DFT results

compound; space group; case; lab value; theory; remark; calculated smallest direct gap [eV]
Zn3S2Te; I-4m2; -1.5% biaxial strain in the (001) plane; -; HSEsol; -; 1.898
Ca₃ZnO₄; Pm3̄m; -; -; GGA-PBEsol; -; 0.994
Ti₂Si₃C₅; P3m1; +1.6% uniaxial strain along [1-100]; -; LDA; -; 1.095
TiGe; F-43m; on the lattice of SnGe; -; GGA-PBEsol; -; 0.358
Cd₂SeTe; R3m; on the lattice of Hg2SeTe; -; WC; doubtful: the gap is so narrow that the bands may be crossed or inverted; 0.020
GaAlN₂; P4̄m2; -; -; HSE; -; 4.024
Ta₃VO₁₀; Amm2; -; -; GGA-PBEsol; doubtful: the cell's symmetry or starting geometry may have kept it from a lower structure; 1.969
La2AlGaO6; R-3; at 20 GPa; -; GGA-PBEsol; -; 4.293
3C-SiC; F4̄3m; +1.5% shear strain between [001] and [110]; unstrained SiC (cubic, F-43m): smallest direct gap = 6.0 eV (300 K); GW (G₀W₀@LDA); -; 5.586
BiSb₃Se₂Te₄; -; 2D sheet; -; HSE06@PBE; -; 1.343
GaIn₃O₆; Cm; -; -; GGA-PBE; -; 1.105
ZnAl2S4; Fd-3m; +1.6% uniaxial strain along [110]; -; GGA-PBE; -; 2.300
RbCdF₃; Pm3̄m; -; -; r²SCAN; -; 5.638
willemite-II Si₃N₄; -; -; Si3N4 (Fd-3m): band gap = 4.85 eV (powder, soft X-ray emission and absorption); HSE06@PBE; -; 5.676
Sc₃GaO₆; R3; on the lattice of In3GaO6; -; WC; -; 3.989
HfPtS4; P2/m; -; -; HSEsol; -; 1.814